HSE06+D3(BJ) run on ZrS2 in R-3m, at 1.5 GPa (remark: without LO-TO splitting) finished: highest zone-center phonon = 348 cm⁻¹; vs lab value: ZrS2 (P-3m1) at ambient pressure: highest zone-centre phonon 335 cm⁻¹ (Raman at room temperature)
PET-OMAD-S (machine-learned potential) run on Hf2TiN2 in R-3m, +3.38% shear strain between [0001] and [1-100] (remark: without LO-TO splitting) finished: highest zone-center phonon = 571 cm⁻¹
GGA-PBEsol run on MgHgSe2 in R-3m (remark: without LO-TO splitting) finished: highest zone-center phonon = 249 cm⁻¹
PET-OMat-S (machine-learned potential) run on tetragonal AlCu2Ni2 in No. 139, -1% isotropic strain within the (001) plane (remark: without LO-TO splitting) finished: highest zone-center phonon = 332 cm⁻¹
GGA-PBEsol run on rhombohedral ZrRb2Cl6 in No. 148 (remark: without LO-TO splitting) finished: highest zone-center phonon = 324 cm⁻¹
SOGGA run on monoclinic AuAgPt2 in No. 10 (remark: without LO-TO splitting) finished: highest zone-center phonon = 209 cm⁻¹
rVV10 run on In2PbGeTe2 in Cm, +3% biaxial strain in the (001) plane, other dimensions held (remark: without LO-TO splitting) finished: highest zone-center phonon = 194 cm⁻¹
MACE-MPA-0 (machine-learned potential) run on trigonal CdTlAsCl6 in No. 149 (remark: without LO-TO splitting) finished: highest zone-center phonon = 240 cm⁻¹